sodium tetrahydroxyborate (P2_12_12_1, no. 19)
functional: r2SCAN shifted to the HSE06 gap
zero-frequency electronic refractive index: 1.49
ε_inf: 2.23
optical constant n at 589 nm: 1.50
birefringence in the long-wavelength limit: 0.012
birefringence at 589 nm: 0.012
νd: 86
observed: NaB(OH)4 (P-1): refractive index 1.484 (at 589 nm, greatest principal value)

LiNdTiO4 (P4/nmm, no. 129)
functional: r2SCAN shifted to the HSE06 gap
zero-frequency electronic refractive index: 2.05
ε_inf: 4.20
optical constant n at 589 nm: 2.10
birefringence in the long-wavelength limit: 0.032
birefringence at 589 nm: 0.026
νd: 31

K2Ac2Zr3O10 (I4/mmm, no. 139)
functional: r2SCAN shifted to the HSE06 gap
zero-frequency electronic refractive index: 1.93
ε_inf: 3.73
optical constant n at 589 nm: 1.96
birefringence in the long-wavelength limit: 0.043
birefringence at 589 nm: 0.045
νd: 43

calcium monosilicide (P2_12_12_1, no. 19)
functional: r2SCAN shifted to the HSE06 gap
zero-frequency electronic refractive index: 4.04
ε_inf: 16.3
optical constant n at 589 nm: 4.27
birefringence in the long-wavelength limit: 0.216
birefringence at 589 nm: 0.663
threshold energy for direct absorption of 1 per micrometer: 1.02 eV

C24H16CoN10Se2 (P-1, no. 2)
functional: r2SCAN+rVV10 shifted to the HSE06 gap
zero-frequency electronic refractive index: 1.90
ε_inf: 3.61
optical constant n at 589 nm: 1.97
birefringence in the long-wavelength limit: 0.316
birefringence at 589 nm: 0.352
νd: 14

Rb3CeY2O6 (C2/m)
functional: r2SCAN+U shifted to the HSE06 gap
zero-frequency electronic refractive index: 1.82
ε_inf: 3.32
optical constant n at 589 nm: 1.86
birefringence in the long-wavelength limit: 0.057
birefringence at 589 nm: 0.051
threshold energy for direct absorption of 1 per micrometer: 2.85 eV

MgAl2TeSe3 (P1, no. 1)
functional: r2SCAN+rVV10 shifted to the HSE06 gap
zero-frequency electronic refractive index: 2.35
ε_inf: 5.50
optical constant n at 589 nm: 2.47
birefringence in the long-wavelength limit: 0.024
birefringence at 589 nm: 0.034
νd: 15

Cs3BaNi2F9 (P-3m1)
functional: r2SCAN+U shifted to the HSE06 gap
zero-frequency electronic refractive index: 1.58
ε_inf: 2.48
optical constant n at 589 nm: 1.59
birefringence in the long-wavelength limit: 0.003
birefringence at 589 nm: 0.004
νd: 74

Cs3FeBr5 (I4/mcm, no. 140)
functional: r2SCAN+U+rVV10 shifted to the HSE06 gap
zero-frequency electronic refractive index: 1.73
ε_inf: 2.98
optical constant n at 589 nm: 1.76
birefringence in the long-wavelength limit: 0.005
birefringence at 589 nm: 0.006
νd: 33

TlCuIF2 (P2_1/m, no. 11)
functional: r2SCAN shifted to the HSE06 gap
zero-frequency electronic refractive index: 2.31
ε_inf: 5.33
optical constant n at 589 nm: 3.15
birefringence in the long-wavelength limit: 0.305
birefringence at 589 nm: 1.135
threshold energy for direct absorption of 1 per micrometer: 1.95 eV

CaF2-type uranium dinitride
functional: r2SCAN shifted to the HSE06 gap
zero-frequency electronic refractive index: 3.94
ε_inf: 15.5
optical constant n at 589 nm: 4.80
threshold energy for direct absorption of 1 per micrometer: 1.76 eV
calculated absorption onset relative to the band gap: 0.31 eV
threshold energy for direct absorption of 10 per micrometer: 1.85 eV

RbGeIBr2 (P2_1/m, no. 11)
functional: r2SCAN+rVV10 shifted to the HSE06 gap
zero-frequency electronic refractive index: 2.03
ε_inf: 4.12
optical constant n at 589 nm: 2.13
birefringence in the long-wavelength limit: 0.259
birefringence at 589 nm: 0.358
νd: 13

OsSbAs (Pmn21)
functional: r2SCAN shifted to the HSE06 gap
zero-frequency electronic refractive index: 4.03
ε_inf: 16.3
optical constant n at 589 nm: 4.64
birefringence in the long-wavelength limit: 0.507
birefringence at 589 nm: 0.734
threshold energy for direct absorption of 1 per micrometer: 1.53 eV

C24H32Cl4N8O2Pt (P-1, no. 2)
functional: r2SCAN+rVV10 shifted to the HSE06 gap
zero-frequency electronic refractive index: 1.79
ε_inf: 3.21
optical constant n at 589 nm: 1.86
birefringence in the long-wavelength limit: 0.157
birefringence at 589 nm: 0.210
νd: 14

CaVSi2O6 (C2/c, no. 15)
functional: r2SCAN+U shifted to the HSE06 gap
zero-frequency electronic refractive index: 1.75
ε_inf: 3.06
optical constant n at 589 nm: 1.77
birefringence in the long-wavelength limit: 0.037
birefringence at 589 nm: 0.040
νd: 49

KSn2VBr8 (P-1, no. 2)
functional: r2SCAN+U+rVV10 shifted to the HSE06 gap
zero-frequency electronic refractive index: 2.09
ε_inf: 4.39
optical constant n at 589 nm: 2.23
birefringence in the long-wavelength limit: 0.094
birefringence at 589 nm: 0.179
threshold energy for direct absorption of 1 per micrometer: 2.28 eV

Cs2MnBr4Cl2 (I4/mmm, no. 139)
functional: r2SCAN+U+rVV10 shifted to the HSE06 gap
zero-frequency electronic refractive index: 2.17
ε_inf: 4.73
optical constant n at 589 nm: 2.26
birefringence in the long-wavelength limit: 0.263
birefringence at 589 nm: 0.365
threshold energy for direct absorption of 1 per micrometer: 1.40 eV

Ba6Bi2Al12O27 (R3, no. 146)
functional: r2SCAN shifted to the HSE06 gap+SOC
zero-frequency electronic refractive index: 1.77
ε_inf: 3.12
optical constant n at 589 nm: 1.80
birefringence in the long-wavelength limit: 0.012
birefringence at 589 nm: 0.011
νd: 34

K2Ni2CoO6 (C2/m, no. 12)
functional: r2SCAN+U shifted to the HSE06 gap
zero-frequency electronic refractive index: 2.28
ε_inf: 5.22
optical constant n at 589 nm: 2.52
birefringence in the long-wavelength limit: 0.554
birefringence at 589 nm: 0.799
threshold energy for direct absorption of 1 per micrometer: 2.25 eV

Rb2Pb2Te2S (C2/m, no. 12)
functional: r2SCAN shifted to the HSE06 gap+SOC
zero-frequency electronic refractive index: 2.86
ε_inf: 8.17
optical constant n at 589 nm: 2.75
birefringence in the long-wavelength limit: 0.492
birefringence at 589 nm: 0.503
threshold energy for direct absorption of 1 per micrometer: 1.15 eV

C18H28MnN6O2S2 (P-1, no. 2)
functional: r2SCAN+rVV10 shifted to the HSE06 gap
zero-frequency electronic refractive index: 1.70
ε_inf: 2.91
optical constant n at 589 nm: 1.74
birefringence in the long-wavelength limit: 0.168
birefringence at 589 nm: 0.189
νd: 30

LiGaUCl6 (P-31c, no. 163)
functional: r2SCAN+U shifted to the HSE06 gap
zero-frequency electronic refractive index: 1.82
ε_inf: 3.32
optical constant n at 589 nm: 1.87
birefringence in the long-wavelength limit: 0.005
birefringence at 589 nm: 0.005
νd: 21

KTlSnSe2 (C2/m)
functional: r2SCAN+rVV10 shifted to the HSE06 gap
zero-frequency electronic refractive index: 2.66
ε_inf: 7.08
optical constant n at 589 nm: 2.93
birefringence in the long-wavelength limit: 0.185
birefringence at 589 nm: 0.195
threshold energy for direct absorption of 1 per micrometer: 1.62 eV

Ag2ZnBr4 (I-42m)
functional: r2SCAN+rVV10 shifted to the HSE06 gap
zero-frequency electronic refractive index: 1.92
ε_inf: 3.70
optical constant n at 589 nm: 1.98
birefringence in the long-wavelength limit: 0.015
birefringence at 589 nm: 0.016
νd: 22

InGa2TiBr6 (P-1, no. 2)
functional: r2SCAN+U+rVV10 shifted to the HSE06 gap
zero-frequency electronic refractive index: 2.65
ε_inf: 7.00
optical constant n at 589 nm: 2.88
birefringence in the long-wavelength limit: 0.532
birefringence at 589 nm: 0.678
threshold energy for direct absorption of 1 per micrometer: 1.52 eV

NbTeSeI2 (C2/m)
functional: r2SCAN+rVV10 shifted to the HSE06 gap
zero-frequency electronic refractive index: 2.85
ε_inf: 8.10
optical constant n at 589 nm: 3.22
birefringence in the long-wavelength limit: 0.291
birefringence at 589 nm: 0.612
threshold energy for direct absorption of 1 per micrometer: 1.61 eV

C4H18N2O9P2 (P-1, no. 2)
functional: r2SCAN+rVV10 shifted to the HSE06 gap
zero-frequency electronic refractive index: 1.54
ε_inf: 2.36
optical constant n at 589 nm: 1.55
birefringence in the long-wavelength limit: 0.030
birefringence at 589 nm: 0.031
νd: 85

strontium metaborate (P2_1/c, no. 14)
functional: r2SCAN shifted to the HSE06 gap
zero-frequency electronic refractive index: 1.68
ε_inf: 2.82
optical constant n at 589 nm: 1.69
birefringence in the long-wavelength limit: 0.015
birefringence at 589 nm: 0.016
νd: 89
observed: SrB2O4 (Pbcn): refractive index 1.65 (powder, at 589 nm, middle principal value, grain immersion)

Ba4Nb2O9 (P-3m1, no. 164)
functional: r2SCAN shifted to the HSE06 gap
zero-frequency electronic refractive index: 2.00
ε_inf: 4.02
optical constant n at 589 nm: 2.05
birefringence in the long-wavelength limit: 0.039
birefringence at 589 nm: 0.042
νd: 31

Fr4USe4 (I-42m, no. 121)
functional: r2SCAN+rVV10 shifted to the HSE06 gap
zero-frequency electronic refractive index: 1.91
ε_inf: 3.66
optical constant n at 589 nm: 1.97
birefringence in the long-wavelength limit: 0.015
birefringence at 589 nm: 0.017
νd: 20

Ac2NiRhO6 (P21/c)
functional: r2SCAN+U shifted to the HSE06 gap
zero-frequency electronic refractive index: 2.56
ε_inf: 6.58
optical constant n at 589 nm: 2.64
birefringence in the long-wavelength limit: 0.129
birefringence at 589 nm: 1.720
threshold energy for direct absorption of 1 per micrometer: 1.69 eV

Na2Co2(C2O4)3·2H2O (P21/c)
functional: r2SCAN+U+rVV10 shifted to the HSE06 gap
zero-frequency electronic refractive index: 1.61
ε_inf: 2.59
optical constant n at 589 nm: 1.63
birefringence in the long-wavelength limit: 0.155
birefringence at 589 nm: 0.168
νd: 40